* Se8 W1 Zr1 (space group P422, #89): DFT-PBE density of states within about 0.2 eV of the Fermi energy 0.295 states/eV per atom
* Fe1 O6 Sr2 V1 (space group P4/mmm, #123): PET-OMat-S (machine-learned potential) single-crystal elastic constant C44 93.98 GPa
* ordered Zr0.5Ti0.5O2 (space group C2/m, #12), uniaxial strain ∥ [010]: +0.8%: DFT-PBE electron effective mass 1.97 m_e
* Ca2 O6 Sn1 Zr1 (space group Pmm2, #25): WC (remark: doubtful) reciprocal of the direction-averaged inverse hole effective mass 1.633 m_e
* ordered Sn0.5Ge0.5Si2N4 (space group Pm, #6), +3% strain along [001], no Poisson relaxation: DFT-PBEsol mean NN distance 1.776 Å, minimum first-shell distance around N 1.710 Å, distance from nitrogen to the furthest atom in its first coordination sphere 2.017 Å
* BaSrTi2O6 (space group Imm2): GW (G0W0@PBE) calculated band-gap energy 3.6 eV [experiment: Ba0.5Sr0.5TiO3 (alloy, Pm-3m): optical gap = 3.2 eV (film, spin-coated at 8000 rpm on Si, annealed at 850 C, Tauc plot from reflectance)]
* WMoO6 (space group P4mm), at 6 GPa: DFT-r2SCAN calculated minimum direct band gap 0.378 eV
* ordered Cd0.5Zn0.5S0.5Se0.5 (space group R3m, #160): DFT (LDA) calculated minimum direct band gap 0.570 eV [experiment: Cd0.5Zn0.5S0.5Se0.5 (wurtzite, P63mc): band gap = 2.43 eV (film, 300 K, optical transmission)]
* Ge2 Ni1 Pt3 Si2 (space group Pm, #6): DFT-PBEsol (remark: doubtful: it includes the strain energy of another functional's geometry) heat of formation -0.6 eV per atom
* S4 Se2 Sn3 (space group P3m1, #156): rev-vdW-DF2 heat of formation -0.4 eV per atom
* N2 Ta1 W1 (space group Cm, #8), (001)-plane biaxial strain: +0.8%: DFT-r2SCAN distance from tantalum to the furthest atom in its first coordination sphere 2.091 Å, out-of-plane strain normal to (001) -0.596 %
* Mo6 Ni1 Ru1 (space group Pm-3, #200): DFT-PBEsol average volume per atom 15 A^3/atom